According to revPBE, W2Ta2CN (space group #10) has a density of states within about 0.4 eV of the Fermi energy of 0.463 states/eV per atom. At the EAM (force field) level, AuAg (space group #123) (3 + 3 superlattice) shows a mean atomic volume of 17.0 Å^3/atom. According to rSCAN, a sheet of GaS (two layers, turned 180°, S over S) has an EA of 3.85 eV. At the PW91 level, CaBr2 (space group Fm-3m) shows a calculated band gap of 3.87 eV. At the r2SCAN level, V4C2AsP (space group #164) (2 + 2 superlattice) shows a density of states within about 0.4 eV of the Fermi energy of 0.492 states/eV per atom. According to HSE06, a sheet of GeC (two layers, turned 180°, C over a hollow) has an EA of 3.55 eV. According to PBE+D3(BJ), W2Se3Te (space group P3m1) has a unit-cell parameter a of 3.333 Å, a lattice constant c of 13.03 Å, a mass density of 9.699 g/cm3, an average distance from each atom to its closest neighbor of 2.570 Å and an average distance from W to its 6 nearest neighbors of 2.585 Å. At the PBE+D3(BJ) level, a free-standing 2D crystal of GaSe (gallium monoselenide) shows a formation energy of -0.50 eV atom⁻¹. At the PBEsol level, a free-standing 2D crystal of SnS2 (stannic sulfide) (two layers, parallel, S over Sn) shows a calculated smallest valence-to-conduction band gap at the same k-point of 1.488 eV. According to LDA, a free-standing 2D crystal of ordered In0.5Ga0.5Se (two layers, parallel, Se over In) has a calculated band gap of 1.04 eV. At the rev-vdW-DF2 level, a free-standing 2D crystal of ZrTe2 (zirconium(IV) telluride) (two layers, turned 180°, Te over Te) shows a work function of 5.10 eV. According to MACE-MPA-0 (machine-learned potential), Cd3MgSe2S2 (space group #111) (2 + 2 superlattice) has a mean atomic volume of 27.4 Å^3/atom. According to LDA, a free-standing 2D crystal of VS2 (vanadium(IV) sulfide) (two layers, parallel, S over V) (remark: doubtful) has a bilayer E_bind per unit area of 0.338 J/m2. According to PBEsol, RuFeBi2O6 (space group #146) (2 + 2 superlattice) (remark: doubtful) has a mean atomic volume of 12.1 Å^3/atom. According to PBEsol, GaAlY2N4 (space group #156) (2 + 2 superlattice) has a calculated band gap of 1.11 eV. At the r2SCAN level, MoTiSeS (space group #156) shows a density of states within about 0.4 eV of the Fermi energy of 0.717 states/eV per atom. According to CHGNet 0.3.0 (machine-learned potential), IrPt (space group P-3m1) (2 + 2 superlattice) has a mean atomic volume of 15.1 Å^3/atom. At the LDA level, a free-standing 2D crystal of WSe2 (tungsten(IV) selenide) (two layers, parallel, Se over Se) shows an EA of 3.92 eV. At the PET-OMat-S (machine-learned potential) level, CoB (space group Cmcm) shows a mean atomic volume of 7.8 Å^3/atom. When CoB (Pnma) is measured, the volume is 7.86 Å³/atom (diffraction). According to PBEsol, CdSnS2 (space group #166) has a formation energy of -0.48 eV atom⁻¹. According to PBE, chalcopyrite CuGaSe2 (space group I-42d) has a formation energy of -0.48 eV atom⁻¹. Experiment gives CuGaSe2 (I-42d) a formation enthalpy of -316.6 kJ/mol. According to rev-vdW-DF2, PdBrCl (space group P2/c) (2 + 2 superlattice) has a formation energy of -0.53 eV atom⁻¹. At the PBEsol level, GaAlPt2Hf4 (space group #47) (2 + 2 superlattice) shows a formation energy of -0.67 eV atom⁻¹. According to LDA, ordered KCl0.5I0.5 (space group #166) (remark: doubtful) has a hole effective mass (harmonic mean over directions) of 1.017 m_0. At the PBE+D3(BJ) level, a free-standing 2D crystal of ordered GaSe0.5S0.5 (two layers, parallel, S over Se) (remark: doubtful) shows an IP of 5.52 eV. At the PBEsol level, La2AlGaO6 (space group P4/mmm) (2 + 2 superlattice) shows a mass density of 7.011 g/cm3, an average distance from each atom to its closest neighbor of 2.055 Å, a unit-cell parameter a of 3.820 Å, a lattice constant c of 15.28 Å, an average distance from Al to its 6 nearest neighbors of 1.894 Å and an average distance from Ga to its 6 nearest neighbors of 1.926 Å. According to r2SCAN, ZnHgSTe (space group P3m1) has a unit-cell parameter a of 4.258 Å, a lattice constant c of 6.946 Å, a mass density of 6.482 g/cm3, an average distance from each atom to its closest neighbor of 2.471 Å and an average nearest-neighbor distance for zinc atoms of 2.318 Å. At the PBEsol level, Si3CSn2 (space group #8) shows a formation energy of 0.29 eV atom⁻¹. According to PET-OMat-S (machine-learned potential), CoRhNi2Cu2 (space group Pmm2) (1 + 1 superlattice) has a polycrystalline shear modulus in the Voigt-Reuss-Hill approximation of 71.93 GPa, a Young's modulus E in the Hill approximation of 190.6 GPa, a Hill-averaged Poisson ratio of 0.325, a longitudinal sound speed in the polycrystalline material of 5.391 km/s, a transverse wave speed c_T in a polycrystalline solid of 2.745 km/s and a Debye temperature derived from elastic moduli of 402.5 K. According to EAM (force field), PtCo (space group #129) (2 + 2 superlattice) has a mean atomic volume of 12.9 Å^3/atom. Experimentally, PtCo (P4/mmm) has a volume of 13.34 Å³/atom (diffraction). According to PBE+D3(BJ), ordered W0.5Mo0.5S2 (space group #187) has a unit-cell parameter a of 3.152 Å, a lattice constant c of 12.12 Å, a mass density of 6.500 g/cm3, an average distance from each atom to its closest neighbor of 2.404 Å and an average distance from S to its 3 nearest neighbors of 2.404 Å. At the LDA level, Ni2CoFeMn (space group #6) (1 + 1 superlattice) shows a magnetization M of 1.59 μB/atom.